{"formula": "PbCu2NP", "sg": "P4/mmm, tetragonal", "xc": "r²SCAN", "computed energy band gap [eV]": 0.00}
{"formula": "MnFePtCo5", "sg": "Pmmm", "xc": "MACE-MPA-0 (machine-learned potential)", "remark": "without LO-TO splitting", "top zone-centre optical mode [1/cm]": 252}
{"formula": "HfY2GeO7", "sg": "Cm, monoclinic", "xc": "PBE", "computed lowest direct bandgap [eV]": 2.167}
{"formula": "In2NAs", "sg": "Pmm2, orthorhombic", "xc": "PET-OMAD-S+D3(BJ) (machine-learned potential)", "mean atomic volume [Å³ per atom]": 20.6}
{"formula": "LiInSe2", "sg": "P-4m2", "xc": "r²SCAN", "mean atomic volume [Å³ per atom]": 26.2}
{"formula": "lead zinc telluride (Pb2ZnTe3)", "sg": "I-4m2, tetragonal", "xc": "rev-vdW-DF2", "remark": "doubtful: the gap is so narrow that the bands may be inverted", "effective mass of electrons [m0]": 0.77}
{"formula": "NbCr2Si6", "sg": "C222", "case": "+2% biaxial strain in the (001) plane", "xc": "PBE", "mean atomic volume [Å³ per atom]": 13.4}
{"formula": "Ge9Si7", "sg": "Cm, monoclinic", "xc": "r²SCAN", "mean atomic volume [Å³ per atom]": 21.5}
{"formula": "SrFI", "sg": "P4/nmm", "xc": "HSE06", "computed energy band gap [eV]": 5.38}
{"formula": "YOBiS2", "sg": "P4/nmm", "xc": "r2SCAN+D3(BJ)", "mean atomic volume [Å³ per atom]": 21.2}
{"formula": "strontium hafnium titanium oxide (Sr2HfTiO6)", "sg": "P4/mmm, tetragonal", "case": "-1.6% biaxial strain in the (001) plane", "xc": "PET-MAD-S 1.6 (machine-learned potential)", "ΔE vs. the undeformed cell [meV per atom]": 8.708, "average in-plane normal stress (+ tensile, − compressive) [GPa]": -6.911}
{"formula": "barium strontium zirconium oxide (BaSrZr2O6)", "sg": "Cmcm, orthorhombic", "case": "+1.6% biaxial strain in the (001) plane, other dimensions held", "xc": "rigid-ion Morse (force field)", "ΔE vs. the undeformed cell [meV per atom]": 8.892, "average in-plane normal stress (+ tensile, − compressive) [GPa]": 6.026}
{"formula": "Mg2ZnO3", "sg": "P-3m1", "case": "+0.8% uniaxial strain along [0001]", "xc": "PBEsol", "mean atomic volume [Å³ per atom]": 9.5}
{"formula": "cadmium manganese oxide (Cd2Mn3O8)", "sg": "C2/m, monoclinic", "xc": "LDA", "largest atomic spin magnetic moment [Bohr magnetons]": 2.691}
{"formula": "Hf-V-In compound Hf2V3In4", "sg": "P6_3/mcm, hexagonal", "xc": "PBE", "net magnetization [Bohr magnetons per atom]": 0.00}
{"formula": "titanium gallium tin germanide (Ti2Ga2SnGe)", "sg": "P4mm, tetragonal", "case": "-3.6% biaxial strain in the (001) plane", "xc": "r2SCAN+rVV10", "electronic DOS in a window of about ±0.2 eV centered on the Fermi energy [states/eV per atom]": 0.471}
{"formula": "Al2Ti4CP", "sg": "P-3m1, trigonal", "xc": "TPSS", "remark": "doubtful: it includes the strain energy of another functional's geometry", "heat of formation [eV per atom]": -0.70}
{"formula": "manganese zinc telluride (MnZnTe2)", "sg": "R-3m, rhombohedral", "case": "+2.4% uniaxial strain along [0001], other dimensions held", "xc": "PBEsol", "average nearest-neighbor distance [Å]": 2.802, "shortest Mn–X distance (X in the first shell) [Å]": 2.769, "longest center-to-vertex distance in the Mn coordination polyhedron [Å]": 2.769}
{"formula": "cadmium zinc sulfide (CdZnS2)", "sg": "P3m1, trigonal", "xc": "Stillinger-Weber (force field)", "mean atomic volume [Å³ per atom]": 22.1}
{"formula": "Li2PbPBi", "sg": "P4mm, tetragonal", "xc": "PBEsol", "heat of formation [eV per atom]": -0.17}
{"formula": "Ti-Mo-Ru compound TiMoRu2", "sg": "P4/mmm, tetragonal", "xc": "r²SCAN", "heat of formation [eV per atom]": -0.31}
{"formula": "Fe-Pd compound Fe4Pd", "sg": "I4/mmm, tetragonal", "xc": "PET-OMat-S (machine-learned potential)", "mean atomic volume [Å³ per atom]": 12.6}
{"formula": "defect chalcopyrite cadmium indium telluride", "sg": "I-4, tetragonal", "xc": "LDA", "computed lowest direct bandgap [eV]": 0.753, "experiment": "smallest direct gap = 1.25 eV"}
{"formula": "manganese telluride (Mn2Te3)", "sg": "R-3c, rhombohedral", "case": "-1.6% biaxial strain in the (0001) plane", "xc": "WC", "electronic DOS in a window of about ±0.2 eV centered on the Fermi energy [states/eV per atom]": 0.737, "largest atomic spin magnetic moment [Bohr magnetons]": 2.624}
{"formula": "Sn2SiGeSe8", "sg": "P-1, triclinic", "case": "at 1 GPa", "xc": "PET-OMAD-S (machine-learned potential)", "mean atomic volume [Å³ per atom]": 23.7}
{"formula": "10H-zinc sulfide", "xc": "MACE-MPA-0 (machine-learned potential)", "mean atomic volume [Å³ per atom]": 20.2, "experiment": "volume = 19.76 Å³/atom (10-layer polytype, diffraction)"}
{"formula": "Pb2TeS", "sg": "Fmmm, orthorhombic", "case": "at 4 GPa", "xc": "PET-OMat-S (machine-learned potential)", "mean atomic volume [Å³ per atom]": 27.2}
{"formula": "Y2O3 (yttrium oxide)", "sg": "P4_2/mcm, tetragonal", "case": "on the lattice of Bi2O3", "xc": "r²SCAN", "average nearest-neighbor distance [Å]": 2.270, "average of the 6 shortest interatomic distances from the Y site [Å]": 2.332}
{"formula": "NaBiCl4 (sodium tetrachlorobismuthate)", "case": "2D sheet", "xc": "PBEsol", "reciprocal of the direction-averaged inverse hole effective mass [m0]": 2.268}
{"formula": "Ni3PtSiGe3", "sg": "Pm, monoclinic", "xc": "PET-OMat-S (machine-learned potential)", "lowest q = 0 optical phonon frequency ν_opt (minus sign if imaginary) [1/cm]": 86.74}
{"formula": "Ge2SbAlTe5", "sg": "P3m1, trigonal", "case": "at 1.5 GPa", "xc": "rVV10", "mean atomic volume [Å³ per atom]": 28.8}
{"formula": "Ta-V-W compound Ta2VW3", "sg": "Cmmm, orthorhombic", "xc": "PBEsol", "computed energy band gap [eV]": 0.00}